* Y2Cu2O5 (space group C2/m): HSE06 (remark: doubtful: it includes the strain energy of another functional's geometry) formation energy -2.20 eV/atom [observed: Y2Cu2O5 (Pna21): formation enthalpy = -2210 kJ/mol, or -2.545 eV/atom (powder, 298.15 K)]
* Ga2Al3PAs4 (space group Imm2): mBEEF (remark: doubtful: it includes the strain energy of another functional's geometry) formation energy -0.57 eV/atom
* MgPbP2 (space group I-42d): PBEsol+D3(BJ) formation energy 0.01 eV/atom
* IrRhNi2Al4 (space group R-3m): vdW-DF2 (remark: doubtful: it includes the strain energy of another functional's geometry) formation energy -0.74 eV/atom